SrCa2S3 (P-3m1), lattice fixed to that of SrCa2Se3; HSE06+BSE; E_b^exc of the direct-exciton ground state 0.462 eV; index of refraction n at a wavelength of 589 nm accounting for electron-hole attraction 2.338
ZnInSn (P4/nmm); PBEsol; E_form 0.1 eV atom⁻¹
YPdZn2Al (Imm2); MACE-MPA-0 (machine-learned potential); isotropic shear modulus μ (Hill approximation) 20.86 GPa; VRH Young's modulus 57.40 GPa; ν_H 0.376; longitudinal sound velocity v_l (polycrystalline) 4.084 km/s; isotropic aggregate V_S 1.820 km/s; θ_D from the mean sound velocity 230.7 K
TiAu2Zn (Fm-3m); HSE06; computed band gap 0.0 eV
YRhCuSi2 (I-4m2); PET-OMAD-S (machine-learned potential); lowest zone-centre optic mode frequency (negative when imaginary) 140.5 cm^-1
WRh3 (P63/mmc); PET-OMat-S (machine-learned potential) (remark: without LO-TO splitting); top zone-centre optical mode 265 cm^-1
In3GaPAs3 (Amm2); PET-OMat-S (machine-learned potential); V/N 27 Å³/atom
ferroelectric LiNbO3 (R3c), at 6 GPa; r²SCAN; unit cell dimension a 5.048 Å; cell length c 13.71 Å; ρ 4.866 g/cc; mean nearest-neighbour distance 1.898 Å; shortest center-to-vertex distance in the Li coordination polyhedron 1.989 Å; maximum first-shell Li–neighbour separation r_max 2.186 Å [observed: LiNbO3 (R3c) at ambient pressure: a = 5.148, c = 13.848 Å (powder XRD); LiNbO3 (trigonal, R3c) at ambient pressure: density 4.64 g/cm³ (X-ray density)]
TaIr3Al2 (P4/mmm); LDA; V/N 14 Å³/atom
ordered Mg0.8Zn0.2Se (R3m); HISS; V/N 25 Å³/atom
PbO2 (Pnnm), at 4.5 GPa; r2SCAN0 (remark: doubtful); computed minimum vertical band gap 1.553 eV
ScAuPtZn (F-43m); HSE06; bulk modulus K 134 GPa
HfTiGa2 (P4/mmm); SevenNet-0 (machine-learned potential); V/N 17 Å³/atom
YW2Si2C (P4/mmm); SCAN+rVV10; E_form -0.4 eV atom⁻¹
ordered Na0.5Li1.5Se (P-4m2); PET-MAD-S 1.6+D3(BJ) (machine-learned potential); lowest zone-centre optic mode frequency (negative when imaginary) 98.10 cm^-1; mean κ_lat (T = 300 K) 3.365 W/(m·K); lattice thermal conductivity κ_⊥ (normal to c) at 300 K 3.609 W/(m·K); lattice thermal conductivity in the c direction at 300 K 2.877 W/(m·K); κ_l,avg (300 K, no isotope scattering) 3.425 W/(m·K)
Ca4PCl5 (C2/m); r²SCAN (remark: without LO-TO splitting); top zone-centre optical mode 298 cm^-1